First-principles data

When In5As3S3 in Pmm2, orthorhombic is calculated with HSE, the calculated energy gap is 1.0 eV.
When SnIn2MgO6 in R3, rhombohedral is calculated with an optimally tuned hybrid with spin-orbit coupling, the calculated energy gap is 4.1 eV.
When SrBiO3 in P21/c is calculated with r2SCAN+rVV10, the calculated energy gap is 0.7 eV.
When SrAl2O4 in P6322 is calculated with HSE, the calculated energy gap is 5.2 eV. Measurements on SrAl2O4 (P21) find a band gap of 6.5 eV.
We ran r2SCAN+rVV10 on IrSr3 in R-3, rhombohedral and found that its calculated energy gap is 0.0 eV.
When TbPO4 in I41/amd is calculated with HSE (remark: 4f levels left out), the calculated energy gap is 7.9 eV.
When Co2USi2 in I4/mmm, tetragonal is calculated with r²SCAN, the calculated energy gap is 0.0 eV.
When Ba2Zr7O16 in R-3 is calculated with HSE, the calculated energy gap is 5.5 eV.
We ran DD-r2SCANH with spin-orbit coupling on Ga6Sr5O14 in P2_1/c, monoclinic and found that its calculated energy gap is 6.3 eV.
When Ge3As2Te6 in R-3m, rhombohedral is calculated with HSE, the calculated energy gap is 0.4 eV.
We ran HSE on Nd4Zr3TiO14 in R-3m (remark: 4f levels left out) and found that its calculated energy gap is 4.9 eV.
When LuCaNaF6 in Imm2, orthorhombic is calculated with HSEsol, the calculated energy gap is 9.0 eV.
We ran r2SCANh on MoZn8Te7O32 in C2, monoclinic and found that its calculated energy gap is 2.9 eV.
We ran r²SCAN on NaKCl2 in R-3m, rhombohedral and found that its calculated energy gap is 5.7 eV.
When Rb2In2B2P4O18H2 in P-1, triclinic is calculated with DD-RSH-CAM with spin-orbit coupling, the calculated energy gap is 9.1 eV.
We ran r²SCAN on GaAg3La4 in P4/mmm, tetragonal and found that its calculated energy gap is 0.0 eV.
We ran r2SCAN+U on Ni7ZnB16O32 in C2, monoclinic and found that its calculated energy gap is 4.0 eV.
When Ti24Zn11MgO60 in Imm2, orthorhombic is calculated with HSE, the calculated energy gap is 4.7 eV.
We ran DD-r2SCANH with spin-orbit coupling on Be4CdTe5 in I-4m2, tetragonal and found that its calculated energy gap is 2.6 eV.
We ran HSE on Ca2BiVO6 in Cmc21 and found that its calculated energy gap is 4.4 eV.
We ran r2SCANh on Mg3ZnGa8Sn4N16 in I-4m2 and found that its calculated energy gap is 2.2 eV.
We ran DD-r2SCANH with spin-orbit coupling on cubic perovskite AlLaO3 and found that its calculated energy gap is 5.8 eV. Experimentally, AlLaO3 (amorphous) has a band gap of 5.6 eV.
We ran r²SCAN on W31Ta in Fm-3m, cubic and found that its calculated energy gap is 0.0 eV.
We ran HSE on CuBaTeF in P4/nmm, tetragonal and found that its calculated energy gap is 1.9 eV. In the lab, it shows a band gap of 2.3 eV.